Within PBE0@PBE, KLaHf2O6 (space group Amm2) (started as Amm2) is found to have a calculated Eg^dir of 6.375 eV.

C4H24F12N12Zr2 (space group P-1) was studied in DFT-HSE06 (remark: doubtful: this method may have relaxed the cell to another structure than the given one), where its calculated Eg^dir equals 6.886 eV and its hole effective mass mh* harmonically averaged over directions equals 7.597 m_0.

In experiments on C18H10Cl2O2S2 (P-1), the optical gap is 2.08 eV (295 K, optical spectroscopy). Within OFR2, C18H10Cl2O2S2 (space group P-1) is found to have a calculated Eg^dir of 1.352 eV.

MgPbSnTe3 (space group P3m1) was studied in PBE0, where its calculated Eg^dir equals 1.505 eV.

Within evGW0@r2SCAN, Fe3AlInSi3 (space group P-1) (-2% (001) biaxial strain) (remark: doubtful) is found to have a calculated Eg^dir of 0.815 eV.

Within DFT-HSE06, Mg2P2O7 (magnesium diphosphate) (space group P2_1/c) is found to have a calculated Eg^dir of 7.678 eV.

Within vdW-DF2, CH7N7O4 (space group Pc) ((001) plane strained biaxially by -3%, remaining dimensions unchanged) is found to have a calculated Eg^dir of 2.024 eV.

BiS2 (bismuth disulfide) (space group C2/m) (-1.6% uniaxial strain parallel to [001]) was studied in rev-vdW-DF2, where its calculated Eg^dir equals 1.252 eV.

Within DD-r2SCANH, C28H22O2S4 (space group P2_1/c) is found to have a calculated Eg^dir of 2.264 eV.

Within HSE06+D3(BJ), C12H14N4O6Hg (space group P-1) (with the lattice vectors of C12H14N4O6Zn) is found to have a calculated Eg^dir of 3.754 eV.

Within MS-B86bl, Sc3InO6 (space group R3) is found to have a calculated Eg^dir of 4.376 eV.

Within GW (G0W0 from r2SCAN), Ag2AlGaS4 (space group I-42m) is found to have a calculated Eg^dir of 2.378 eV.